## As5Hf5O2 (C2/m)
AM05 results
formation enthalpy: -1.41 eV/atom

## Co5Ru (C2/m), under biaxial strain of -3% in the (100) plane
PBEsol results
a-axis lattice constant: 13.04 Å
b lattice parameter: 2.418 Å
unit cell dimension c: 4.194 Å
theoretical density: 10.51 g/cm³
⟨d_NN⟩: 2.405 Å
minimum first-shell coordination distance d_min of Co: 2.399 Å

## MgTaNbO6 (P42nm), +1.5% biaxial strain in the (001) plane
LDA results
calculated smallest valence-to-conduction band gap at the same k-point: 2.419 eV

## B2 AlNi (Pm-3m), uniaxial [001] strain of +3.6%
PBEsol results
min. optical phonon freq. at Γ (imag. as negative): 296.1 cm⁻¹

## CoNiSi4 (R-3m)
PBE results
density of electronic states g(E) within roughly 0.2 eV on either side of the Fermi level: 0.192 states/eV per atom

## orthorhombic O3Sb2 (Pccn), under biaxial strain of +1.5% in the (001) plane
MACE-MPA-0 (machine-learned potential) results
cell volume per atom: 19.4 Å3/atom
experimental value: unstrained O3Sb2 (Pccn): volume = 16.50 Å³/atom (diffraction)

## GeO8Ti3 (P312)
PET-OMat-S+D3(BJ) (machine-learned potential) results
cell volume per atom: 22.1 Å3/atom

## MgPb4S3Se2 (Cm), +1.5% shear strain between [001] and [010]
r2SCAN results
orientationally averaged effective hole mass (harmonic average): 0.232 m0
energy difference ΔE with respect to the unstrained lattice: 0.701 meV/atom
shear stress σ_s: 0.572 GPa

## HfN2OSi (P21)
r2SCAN results
cell volume per atom: 15.5 Å3/atom

## AlTi (P-6m2), under biaxial strain of +3% in the (0001) plane, other dimensions fixed
PBE results
remark: without LO-TO splitting
maximum zone-center phonon frequency (no LO-TO splitting): 318 cm⁻¹

## Ir3Ni3TiW (Pmm2)
PBE results
formation enthalpy: -0.38 eV/atom

## Mo4SSeTe6 (Pm), -0.75% uniaxial strain along [010]
HSE06@PBE results
calculated band gap E_g: 1.04 eV

## CdHg2 (P6/mmm)
LAK results
remark: doubtful: so small a gap may close between the k-points
calculated band gap E_g: 0.09 eV

## Na2MnV3O8 (R3c)
r2SCAN results
maximum atom-resolved spin moment: 4.460 μB

## Fe3CoPdAu (Amm2), on the lattice of Fe3CoPdNi
PBEsol results
density of electronic states g(E) within roughly 0.2 eV on either side of the Fermi level: 0.596 states/eV per atom
spin polarisation near the Fermi level: -53.60 %
maximum atom-resolved spin moment: 2.692 μB

## PbGeBr4 (C2/m), on the lattice of PbGeCl4
PBE0@PBE results
calculated smallest valence-to-conduction band gap at the same k-point: 3.968 eV

## α-CaH2
HSE06 results
calculated band gap E_g: 4.06 eV

## rhombohedral I3Sb (R-3), under biaxial strain of +0.5% in the (0001) plane
PBE+D3(BJ) results
energy difference ΔE with respect to the unstrained lattice: 0.193 meV/atom
mean in-plane stress σ_∥ (positive = tensile): 0.151 GPa

## Al4BInN6 (Cm), under 3 GPa pressure
GLLB-SC results
electron band mass: 0.35 m0

## ordered InTe0.5Se0.25S0.25 (P3m1)
PBE+D3(BJ) results
G_Hill: 13.20 GPa
aggregate Young's modulus Y (VRH): 33.84 GPa
single-crystal elastic constant C11: 55.82 GPa
single-crystal elastic constant C12: 17.72 GPa
single-crystal elastic constant C13: 13.87 GPa
single-crystal elastic constant C33: 36.26 GPa

## CrSi2 (Fm-3m)
WC results
cell volume per atom: 14.7 Å3/atom
experimental value: CrSi2 (P6422): volume = 12.02 Å³/atom (diffraction)

## SrTl (Pm-3m), under biaxial strain of -1.2% in the (001) plane
PBEsol results
density of electronic states g(E) within roughly 0.2 eV on either side of the Fermi level: 0.558 states/eV per atom
avg. Fermi velocity v_F: 7.738 10⁵ m/s
energy difference ΔE with respect to the unstrained lattice: 1.815 meV/atom
mean in-plane stress σ_∥ (positive = tensile): -0.684 GPa

## Sr3PCl3 (Pm-3m), on the lattice of Ca3PCl3
PBE0 results
calculated band gap E_g: 2.49 eV

## Mn3NPt (R-3m)
LDA results
magnetic moment per atom: 0.00 μ_B/atom

## BInN2 (P3m1)
LAK results
orientationally averaged effective hole mass (harmonic average): 0.478 m0

## ZrZn2In (P4/mmm)
revPBE results
formation enthalpy: -0.29 eV/atom

## Al4La3O12Y (Im-3m)
PBEsol results
min. optical phonon freq. at Γ (imag. as negative): -143.6 cm⁻¹

## LuO8ScTa2 (P2)
PBE results
minimum first-shell coordination distance d_min of O: 1.904 Å
maximum first-shell bond length around oxygen: 2.274 Å

## O6ScSr2Ta (P4/mmm)
HSE06 results
calculated band gap E_g: 2.62 eV

## Zr4Cr3N7 (C2/m)
SevenNet-l3i5 (machine-learned potential) results
cell volume per atom: 10.9 Å3/atom

## trigonal Te
MACE-MPA-0 (machine-learned potential) results
remark: doubtful: it relaxed to a cell whose proportions differ from the given one's by over 8%
cell volume per atom: 32.6 Å3/atom
experimental value: volume = 34.00 Å³/atom (diffraction)

## Zr2CN (P4/mmm)
SevenNet-l3i5 (machine-learned potential) results
cell volume per atom: 12.8 Å3/atom